DFT results

1. Ta4WMo, thin film exposing the (110) face, thickness ≈ 9 Å: PBEsol density of states within about 0.2 eV of the Fermi level 0.888 states/eV per atom
2. trigonal Mo2C [P-31m, No. 162], Mg_Mo, 1 out of 18: HSE06 substitution energy 0.4 eV
3. rhombohedral Cu3NiTeSe3 [R3m, No. 160]: MACE-MPA-0 (machine-learned potential) shear modulus (Hill average) 11.82 GPa, Young's modulus (Hill average) 30.24 GPa, highest zone-centre vibration of the computed cell 201.7 cm⁻¹, energy of mixing from Cu3NiTe4 and Cu3NiSe4 in the P-43m structure -8.651 meV/atom, Poisson's ratio (Hill average) 0.280, longitudinal speed of sound in a polycrystal 2.610 km/s
4. Ba2AuCu [Amm2], (110) surface, 9.7 Å film: r2SCAN+D3(BJ)-ATM density of states within about 0.2 eV of the Fermi level 0.747 states/eV per atom
5. monoclinic Ti5Nb3C4 [Cm, No. 8], neutral V_Nb (site 2 of 2), 24-atom supercell, elemental reference states: HSE06 (remark: doubtful: it includes the strain energy of another functional's geometry) formation energy 4.2 eV
6. orthorhombic WTe2 [Pnma, No. 62]: HSE06+D3(BJ) calculated band gap 0.0 eV; vs expt.: WTe2 (1T' monolayer, Pmn21): band gap = 0.06 eV (monolayer, film, ARPES)
7. tetragonal PtCu3 [I4/mmm, No. 139], (100)-oriented surface, 5.6 Å thick layer: PBEsol surface energy 2.0 J/m2
8. SrIn2I4 [C2/m], (100) surface, 12.2 Å film: r2SCAN+SOC calculated band gap 2.7 eV
9. orthorhombic KY2MnO5 [Immm, No. 71]: HISS volume 13 Å³/atom
10. monoclinic Ru2NiCuAl4 [Cm, No. 8], Co_Ni, 1 out of 4: r²SCAN density of states within about 0.4 eV of the Fermi level 0.348 states/eV per atom
11. Fe3Al2 [Fdd2], (100) surface, 6.4 Å film: HISS (remark: doubtful: the cells may differ in a second way, such as a distortion that only some of them made, so their differences needn't come from the stated change) density of states within about 0.2 eV of the Fermi level 0.186 states/eV per atom, spin polarisation near the Fermi level 24.48 %, largest spin moment on one atom 3.182 μB
12. CaBiBS4 [C2/m]: LDA mean electron effective mass 0.31 m_e